Computed values

ZrO2 (Pca2_1)
functional: hybrid DFT (HSE06)
cell length a: 5.269 angstrom
lattice parameter b: 5.061 angstrom
c lattice constant: 5.086 angstrom
theoretical density: 6.035 g/cm³
average nearest-neighbor distance: 2.066 angstrom
minimum first-shell distance around O: 2.036 angstrom
experiment: a = 5.26, b = 5.068, c = 5.077 Å (diffraction, on the paper's own axes); ZrO2 (phase not stated): density = 5.76 g/cm³

AgYLa2 (I4/mmm)
functional: DFT-PBEsol
cell length a: 5.220 angstrom
c lattice constant: 16.93 angstrom
theoretical density: 6.832 g/cm³
average nearest-neighbor distance: 3.222 angstrom

B1 SrO
functional: hybrid DFT (HSE06)
cell length a: 5.166 angstrom
theoretical density: 4.992 g/cm³
average nearest-neighbor distance: 2.583 angstrom
shortest Sr nearest-neighbor distance: 2.583 angstrom
experiment: a = 5.14 Å (rock salt, 298 K), density = 4.99 g/cm³ (cubic, single crystal, 300 K)

AuPdV (Pmmm)
functional: DFT (r2SCAN)
cell length a: 2.811 angstrom
lattice parameter b: 3.830 angstrom
c lattice constant: 8.346 angstrom
theoretical density: 13.10 g/cm³
average nearest-neighbor distance: 2.720 angstrom
minimum first-shell distance around Pd: 2.674 angstrom

Ni6PdFe5 (Cmmm), -4.5% [100] uniaxial strain
functional: DFT-PBEsol
cell length a: 3.373 angstrom
lattice parameter b: 10.88 angstrom
c lattice constant: 7.218 angstrom
theoretical density: 9.246 g/cm³
average nearest-neighbor distance: 2.440 angstrom
minimum first-shell distance around Ni: 2.409 angstrom

LuTaO4 (I41/a), at 20 GPa
functional: DFT (r2SCAN)
cell length a: 5.002 angstrom
c lattice constant: 10.29 angstrom
theoretical density: 10.83 g/cm³
average nearest-neighbor distance: 1.937 angstrom
average nearest-neighbor distance at the 8-coordinate Lu site: 2.234 angstrom
experiment: LuTaO4 (phase not stated) at ambient pressure: density = 9.75 g/cm³

W8Ta2Ti (C2/m)
functional: DFT (r2SCAN)
cell length a: 16.27 angstrom
lattice parameter b: 3.175 angstrom
c lattice constant: 7.155 angstrom
theoretical density: 17.54 g/cm³
average nearest-neighbor distance: 2.733 angstrom
β (conventional cell): 105.5 degrees

kesterite-type ZnCu2GeTe4, pressurized to 3 GPa
functional: DFT (r2SCAN)
cell length a: 5.925 angstrom
c lattice constant: 11.79 angstrom
theoretical density: 6.221 g/cm³
average nearest-neighbor distance: 2.537 angstrom
minimum first-shell distance around Cu: 2.512 angstrom
longest Cu bond length in the first coordination shell: 2.535 angstrom
experiment: ZnCu2GeTe4 (stannite, I-42m) at ambient pressure: density = 6.067 g/cm³ (300 K, X-ray)